Task: estimate the MS2 result for Cd<sub>3</sub>ZnS<sub>4</sub> (P-43m) (under 1.5 GPa pressure).
Answer: calculated E<sub>g</sub> 1.64 eV

Task: estimate the MACE-MPA-0 (machine-learned potential) result for gamma′-trinickel aluminide (Pm-3m) (biaxially strained by +1.6% in the (001) plane, cell otherwise fixed) (remark: without LO-TO splitting).
Answer: highest optical phonon frequency at Γ 283 1/cm

Task: estimate the HISS result for MgPd<sub>5</sub> (Cmmm) (biaxially strained by +2.4% in the (001) plane, cell otherwise fixed).
Answer: calculated E<sub>g</sub> 0.00 eV

Task: estimate the GGA-PBEsol result for Cu2SnSiAs4 (I-42m).
Answer: θ<sub>D</sub> from the mean sound velocity 257.5 K

Q: What does HSE give for RbIrS<sub>2</sub> (R-3m)?
A: The calculated lowest direct band-gap energy E<sub>dir</sub> is 2.472 eV.

When Mn3Ge (P63/mmc) is measured, the ordered moment is 2.5 μB (for Mn, roughly, at 100 K, by neutron diffraction, on a powder).
Task: estimate the r²SCAN result for Mn<sub>3</sub>Ge (Fm-3m).
Answer: density of states N(E) averaged over approximately E<sub>F</sub> ± 0.2 eV 0.821 states/eV per atom, Fermi velocity averaged over the Fermi surface 3.569 10⁵ m/s, DOS spin polarization near E<sub>F</sub> -43.97 % and highest spin magnetic moment among all atomic sites 3.659 μ_B

Q: What does PBE0 give for RbNaZn<sub>2</sub>As<sub>2</sub> (P-3m1)?
A: The calculated E<sub>g</sub> is 1.86 eV.

Experiment gives Al0.75Ga0.25N (alloy, wurtzite, P63mc) a band gap of 5.25 eV (film, 300 K, deep-UV photoluminescence).
Task: estimate the PBEsol+D3(BJ) result for GaAl<sub>3</sub>N<sub>4</sub> (P-43m) (-0.75% equibiaxial strain in (001)).
Answer: calculated E<sub>g</sub> 3.26 eV

Q: What does GGA-PBEsol give for Rb<sub>2</sub>ZnGeSe<sub>4</sub> (I-42m)?
A: The cell volume per atom is 27.3 Å^3/atom.

Q: What does r2SCAN+D3(BJ)-ATM give for Cu<sub>5</sub>Ga (Cmmm)?
A: The cell volume per atom is 11.8 Å^3/atom.

Q: What does PET-OMat-S (machine-learned potential) give for Fe2CoIr6 (P-31m) (remark: without LO-TO splitting)?
A: The highest optical phonon frequency at Γ is 277 1/cm.

Task: estimate the WC result for wurtzite ZnSe (P63mc) (remark: doubtful: it includes the strain energy of another functional's geometry).
Answer: energy difference ΔE with respect to the zincblende phase 4.38 meV per atom

Q: What does PBEsol+DMFT give for CrCoNi<sub>3</sub> (Cm)?
A: The largest local d moment surviving at long times in the paramagnet is 1.259 μ_B, the largest equal-time local magnetic moment of any d shell is 2.504 μ_B and the quasi-particle mass in units of the bare band mass is 2.067.

Q: What does MS0 give for SnPb<sub>3</sub>SSe<sub>3</sub> (R3m)?
A: The formation enthalpy is -0.46 eV per atom.

Q: What does r²SCAN give for Nb<sub>2</sub>PdSi<sub>2</sub> (Immm)?
A: The calculated E<sub>g</sub> is 0.00 eV.

Task: estimate the revM11 result for AgHg<sub>2</sub>GaSe<sub>4</sub> (I-42m).
Answer: calculated lowest direct band-gap energy E<sub>dir</sub> 4.570 eV

Task: estimate the GAM result for Mg<sub>2</sub>In<sub>2</sub>BrCl<sub>5</sub> (I4/mmm).
Answer: direction-averaged hole mass m<sub>h</sub> (harmonic mean) 0.867 mₑ, Hill shear modulus 15.48 GPa, Hill Young's modulus E<sub>H</sub> 39.85 GPa, highest Gamma-point phonon wavenumber of the calculated cell 257.9 1/cm, Poisson's ratio from the Hill-averaged bulk and shear moduli 0.287 and polycrystalline longitudinal elastic wave velocity v<sub>l</sub> 3.965 km/s

Task: estimate the HSE12s result for lanthanum yttrium oxide (P2<sub>1</sub>/m).
Answer: calculated lowest direct band-gap energy E<sub>dir</sub> 5.893 eV

Task: estimate the GGA-PBEsol result for Ba3SSe2 (P-3m1).
Answer: direction-averaged hole mass m<sub>h</sub> (harmonic mean) 0.495 mₑ, Hill shear modulus 23.75 GPa, Hill Young's modulus E<sub>H</sub> 60.00 GPa, C11 71.99 GPa and C12 23.34 GPa

Task: estimate the HSE result for Hf3Ni (P4/mmm).
Answer: formation enthalpy -0.14 eV per atom

Task: estimate the GGA-PBEsol result for CaLaNiCu (Amm2).
Answer: density of states N(E) averaged over approximately E<sub>F</sub> ± 0.2 eV 0.742 states/eV per atom and Fermi velocity averaged over the Fermi surface 3.501 10⁵ m/s

Measurements on unstrained RuO2 (P42/mnm) find a plasma energy of 5.22 eV (Drude term of Drude-Lorentz fit, bulk).
Task: estimate the GGA-PBEsol result for RuO2 (P42/mnm) (+0.5% uniaxial strain along [100]).
Answer: density of states N(E) averaged over approximately E<sub>F</sub> ± 0.2 eV 0.587 states/eV per atom, isotropically averaged Drude plasma energy 3.654 eV, bulk resistivity × MFP, directional mean 11.58 10⁻¹⁶ Ω m², E<sub>strained</sub> − E<sub>unstrained</sub> 0.069 meV per atom and uniaxial stress (tension positive) 0.451 GPa

Task: estimate the GGA-PBEsol result for LiCuO (I4/mmm).
Answer: calculated lowest direct band-gap energy E<sub>dir</sub> 1.760 eV

Task: estimate the r²SCAN result for pyrite-type SiN<sub>2</sub> (uniaxially strained by +1% along [110]).
Answer: cell volume per atom 7.4 Å^3/atom